DFT results

When GaZn₈Ni₆ in R3̄ is calculated with PET-OMat-S (machine-learned potential), the lowest ω_opt(Γ) (< 0 if imaginary) is 38.56 1/cm.

We ran r2SCAN on a neutral Ag vacancy (site 3 of 3) in Ca2Ag4ZnGa3 in P-4m2 (30-atom cell, from the pure elements) and found that its E_form is 0.55 eV.

When Ta2Nb2As7P in P1 is calculated with r2SCAN, the θD from the mean sound velocity is 437.1 K.

We ran HISS on a neutral Y-site vacancy in Sc₂YS₃ in P3̄m1 (24-atom cell) and found that its mean density of states in a window of roughly ±0.4 eV centred on EF is 0.354 states/eV per atom.

When IST in Immm is calculated with PBEsol, the mean density of states in a window of roughly ±0.2 eV centred on EF is 0.295 states/eV per atom.

We ran HSEsol on the FeZr₃(100) surface in Cmcm (4.9 Å film) and found that its electron work function is 3.31 eV.

We ran HSE06 on the (100) surface of Sc2MoSi2 in P4/mbm (13.3 Å film) (remark: doubtful: it includes the strain energy of another functional's geometry) and found that its E_surf is 2.42 J m-2.

When Ba-site La in RuScBa₂O₆ in Fm3̄m (1 in 6) is calculated with optPBE-vdW (remark: not the ground state; doubtful: it includes the strain energy of another functional's geometry), the substitution energy is -1.51 eV.

When the (001) surface of SrMgAu in Pnma (17.8 Å film) is calculated with PBEsol, the mean density of states in a window of roughly ±0.2 eV centred on EF is 0.572 states/eV per atom.

We ran SG4 on the CoNb₂Si₂(010) surface in C2/m (7.3 Å film) and found that its mean density of states in a window of roughly ±0.2 eV centred on EF is 0.893 states/eV per atom.

We ran HSE06 on Sn-site In in SnSrGe in P3m1 (1 in 9) (remark: doubtful: it includes the strain energy of another functional's geometry) and found that its substitution energy is 0.04 eV.

When the LaCsSTe(112̄0) surface in R3m (11.2 Å film) is calculated with HISS, the calculated Eg (direct) is 2.608 eV.

When BaSrCdPBi in Cmc2₁ is calculated with r2SCAN, the atomic volume is 32.9 Å³ per atom.

When C-site Ge (site 1 of 8) in MoW₂Si₅C₈ in R3m (4.17% Ge) is calculated with r2SCAN (remark: doubtful: the cells may differ in a second way, such as a distortion that only some of them made, so their differences needn't come from the stated change), the mean density of states in a window of roughly ±0.4 eV centred on EF is 0.325 states/eV per atom.

When Pt-site Pd (site 2 of 3) in Cu₄Pt₅Mo in P4/mmm (10% Pd) is calculated with PBEsol, the mean density of states in a window of roughly ±0.4 eV centred on EF is 0.882 states/eV per atom.

We ran r2SCAN on SnZnBa in P6₃/mmc and found that its unit-cell parameter a is 4.692 Å and its c is 9.976 Å. As measured, SnZnBa (P63/mmc) has a = 4.699, c = 9.843 Å (diffraction).

We ran PBEsol on a neutral Zr-site vacancy (site 2 of 2) in VZr₄Hf₃N₈ in R3̄m (32-atom cell, from the pure elements) and found that its E_form is 2.40 eV.

We ran SevenNet-l3i5 (machine-learned potential) on Al-site Ge in AlIn₃AsSb₃ in Pmm2 (1 in 4) and found that its substitution energy is 0.94 eV.

When the InAgSr₃(001) surface in Cmcm (5.6 Å film) is calculated with r2SCAN+D3(BJ)-ATM, the E_surf is 0.57 J m-2.

We ran HISS on Pt-site Mg in L11 CuPt in R3̄m (1 in 16) and found that its mean density of states in a window of roughly ±0.4 eV centred on EF is 0.332 states/eV per atom.

We ran r2SCAN on the La₆CO₅(010) surface in C2/m (16.4 Å film) and found that its calculated E_gap is 0.00 eV.

We ran PBEsol on V3Fe in Pm-3n and found that its mean density of states in a window of roughly ±0.4 eV centred on EF is 0.842 states/eV per atom.

When WTiP₂ in P3̄m1 is calculated with r2SCAN+SOC (remark: doubtful: it includes the strain energy of another functional's geometry), the E_form is -0.80 eV atom⁻¹.

We ran PBEsol+SOC on U-site Sr in WUB₄ in Cmmm (1 in 4) and found that its mean density of states in a window of roughly ±0.4 eV centred on EF is 0.658 states/eV per atom, its maximum local spin moment is 0.599 μB and its maximum absolute local orbital moment is 0.858 μB.

When Ba₂Sb₂AsP₃ in P1 is calculated with LAK (remark: doubtful: it includes the strain energy of another functional's geometry), the E_form is -0.66 eV atom⁻¹.

When the TlNa₄I₅(010) surface in Immm (13.2 Å film) is calculated with HSE06, the mean nearest-neighbor separation is 3.227 Å, the film thickness t from the outermost nuclear positions is 10.62 Å and the closest atom–atom distance is 3.152 Å.

When the tetragonal thallium monosulfide(100) surface in I4/mcm (11.5 Å film) is calculated with r2SCAN, the mean nearest-neighbor separation is 2.752 Å, the film thickness t from the outermost nuclear positions is 10.37 Å and the closest atom–atom distance is 2.532 Å.

We ran optB88-vdW on aluminum chloride in R3̄ (remark: doubtful) and found that its average electron effective mass is 0.50 mₑ.

When PtPd₅Sc₂Si in Cm is calculated with N12 (remark: doubtful: it includes the strain energy of another functional's geometry), the E_form is -0.82 eV atom⁻¹.

When Bi substituting for Ti (site 2 of 3) in Ti2CrN3 in C2/m (12.5% Bi) is calculated with r2SCAN (remark: doubtful), the mean density of states in a window of roughly ±0.4 eV centred on EF is 0.371 states/eV per atom, the DOS spin polarization near EF is -24.24 %, the net spin magnetization integrated over the cell is 6.627 μB and the maximum local spin moment is 2.304 μB.

We ran r2SCAN on the (101) surface of Ta4MnSi in P4/mcc (3.9 Å film) and found that its E_surf is 2.61 J m-2.

We ran vdW-DF3-opt1 on the CuZr₈(100) surface in I4/mmm (18.9 Å film) and found that its electron work function is 3.61 eV.